At the LDA level, AsCu3 in Pm-3m (at 3 GPa) shows a V/N of 12 A^3/atom. Experiment gives AsCu3 (P-3c1) at ambient pressure a volume of 13.48 Å³/atom (diffraction).

At the MS-PBEl level, β1-Cu3Al in Fm-3m (+0.75% uniaxial strain along [111]) shows an average DOS within approximately ±0.2 eV of the Fermi level of 0.263 states/eV per atom, a mean magnitude of the group velocity on the Fermi surface of 11.92 10⁵ m/s, a strain energy per atom of 0.196 meV/atom and a uniaxial stress (tension positive) of 2.180 GPa.

At the PBEsol level, KLi<sub>2</sub>F<sub>3</sub> in Immm, No. 71 ((010)-plane biaxial strain: +0.8%) shows a V/N of 12 A^3/atom.

At the PET-OMat-S (machine-learned potential) level, CrMoNi10 in I4/mmm shows a K<sub>0</sub> of 204 GPa.

According to HLE17, CaZrO<sub>3</sub> (calcium zirconate) in R-3c, No. 167 (remark: doubtful) has a harmonic average of the effective mass of holes over crystal directions of 0.919 m0.

According to r2SCAN, AgIn3Sb2Te2 in P-4m2 has an a of 4.608 Å, a lattice constant c of 13.06 Å, a crystallographic density D<sub>x</sub> of 5.692 g/cm^3, a ⟨d<sub>NN</sub>⟩ of 2.814 Å, a shortest In–neighbor distance in the first coordination shell of 2.826 Å and a longest In–X distance (X = first-shell neighbor) of 2.848 Å.

According to r²SCAN+D3(BJ), BiSbSTe2 in Cm (+1% uniaxial strain along [010]) has a V/N of 31 A^3/atom.

At the TM level, BaGa<sub>2</sub>Sn<sub>3</sub> in P6/mmm, No. 191 shows a computed band-gap energy of 0.0 eV.

At the HSE06 level, Ag<sub>2</sub>InAuSn<sub>2</sub> in P-4m2, No. 115 shows a ΔE<sub>f</sub> of 0.1 eV per atom.

At the r2SCAN level, Ge<sub>2</sub>Si in P-3m1, No. 164 ((0001)-plane biaxial strain: -1.5%) shows a V/N of 21 A^3/atom.

According to r2SCAN, Sc<sub>4</sub>InN<sub>2</sub>S in P-6m2, No. 187 (cell parameters taken from Sc<sub>4</sub>InC<sub>2</sub>S) has a computed band-gap energy of 0.0 eV.

At the r2SCAN level, Ba<sub>2</sub>NiZn in R3m, No. 160 shows a V/N of 36 A^3/atom.

According to Stillinger-Weber (force field), Cd<sub>6</sub>ZnSe<sub>3</sub>Te<sub>4</sub> in R3m, No. 160 has a V/N of 30 A^3/atom.

At the optPBE-vdW level, LaYPd<sub>2</sub> in P4/mmm, No. 123 (cell parameters taken from LaYAg<sub>2</sub>) shows an average DOS within approximately ±0.2 eV of the Fermi level of 0.862 states/eV per atom and a mean magnitude of the group velocity on the Fermi surface of 4.350 10⁵ m/s.

According to HSE06, SrLa<sub>2</sub>AlO in P4/mmm, No. 123 has an average DOS within approximately ±0.2 eV of the Fermi level of 0.320 states/eV per atom, a VRH shear modulus G of 41.68 GPa, a VRH Young's modulus of 102.1 GPa, a single-crystal elastic constant C11 of 124.0 GPa, a single-crystal elastic constant C12 of 39.98 GPa and a single-crystal elastic constant C13 of 31.95 GPa.

At the WC level, CaMg<sub>2</sub>P<sub>2</sub>O<sub>8</sub> in P-3, No. 147 shows a computed E<sub>g</sub> (direct) of 4.962 eV.

At the PBEsol level, MnSi<sub>2</sub> (manganese disilicide) in P6<sub>4</sub>22, No. 181 (cell parameters taken from VSi<sub>2</sub>) shows a lowest optical phonon frequency at Γ (imaginary shown as negative) of 135.3 cm^-1.

At the PBEsol level, MoCo<sub>2</sub> in Cmcm, No. 63 (remark: without LO-TO splitting) shows a highest phonon wavenumber at q = 0 (without LO–TO splitting) of 294 cm^-1.

At the r2SCAN level, Ga<sub>2</sub>O<sub>3</sub> (gallium(III) oxide) in R-3, No. 148 (external pressure of 6 GPa) shows a ΔV/V of -2.984 %.

According to HSE06, Y<sub>2</sub>ScPt<sub>6</sub>Pd<sub>3</sub> in C2/m, No. 12 ((010)-plane biaxial strain: -1.5%) has an average DOS within approximately ±0.4 eV of the Fermi level of 0.500 states/eV per atom, a strain energy per atom of 7.778 meV/atom and a mean biaxial stress (tension positive) of -4.965 GPa.

At the r²SCAN+rVV10 level, PdSe<sub>2</sub> (palladium diselenide) in P2<sub>1</sub>/c, No. 14 shows a lowest optical phonon frequency at Γ (imaginary shown as negative) of 77.68 cm^-1.

According to vdW-DF-cx, BaCdLa<sub>2</sub>O<sub>5</sub> in Immm, No. 71 (remark: doubtful: it includes the strain energy of another functional's geometry) has a ΔE<sub>f</sub> of -2.9 eV per atom.

At the r²SCAN+rVV10 level, AgCuZnAl in F-43m, No. 216 shows an average DOS within approximately ±0.2 eV of the Fermi level of 0.170 states/eV per atom and a mean magnitude of the group velocity on the Fermi surface of 15.08 10⁵ m/s.

At the r2SCAN level, ordered TaW<sub>0.5</sub>Mo<sub>0.5</sub>P<sub>2</sub> in P3m1, No. 156 shows a crystallographic density D<sub>x</sub> of 10.55 g/cm^3, a ⟨d<sub>NN</sub>⟩ of 2.483 Å, an a of 3.267 Å, a lattice constant c of 13.03 Å and a mean distance between the phosphorus site and the 6 closest atoms of 2.493 Å.

According to PET-MAD-S 1.6 (machine-learned potential), ordered Cs<sub>0.5</sub>Rb<sub>0.5</sub>MgP in P4mm, No. 99 has a V/N of 28 A^3/atom.

According to PBEsol, Ta<sub>3</sub>TiC<sub>2</sub>Sn<sub>2</sub> in P3m1, No. 156 has a single-crystal elastic constant C44 of 107.1 GPa, a ν<sub>H</sub> of 0.300, a polycrystalline P-wave velocity of 4.340 km/s, a shear sound speed (polycrystalline) of 2.320 km/s and a Debye temperature (elastic) of 311.6 K.

At the PBEsol level, AgZnAsO4 in I-4 (+0.75% biaxial strain in the (001) plane) shows a V/N of 15 A^3/atom.

According to HSE06, TlLiCd<sub>3</sub>O<sub>4</sub> in Cm, No. 8 (cell parameters taken from CsLiCd<sub>3</sub>O<sub>4</sub>) has a ⟨d<sub>NN</sub>⟩ of 2.171 Å and a mean distance between the thallium site and the 6 closest atoms of 2.931 Å.

According to PBEsol, CaSc<sub>2</sub>SnO<sub>6</sub> in R3, No. 146 has a single-crystal elastic constant C13 of 100.1 GPa, a single-crystal elastic constant C33 of 216.6 GPa, a single-crystal elastic constant C44 of 71.12 GPa, a ν<sub>H</sub> of 0.305, a polycrystalline P-wave velocity of 7.370 km/s and a shear sound speed (polycrystalline) of 3.900 km/s.

At the LDA level, Pt<sub>2</sub>B in P6<sub>3</sub>/mmc, No. 194 shows an average DOS within approximately ±0.2 eV of the Fermi level of 0.564 states/eV per atom and an energy per atom referenced to the Pnnm structure of 56.92 meV/atom.

According to r2SCAN, ordered Sr<sub>3</sub>Mg<sub>1.5</sub>Zn<sub>0.5</sub>Cu in Cmmm, No. 65 has a ΔE<sub>f</sub> of 0.0 eV per atom.

At the HSE06 level, CaGeAs<sub>2</sub> in I-42d, No. 122 shows a V/N of 26 A^3/atom.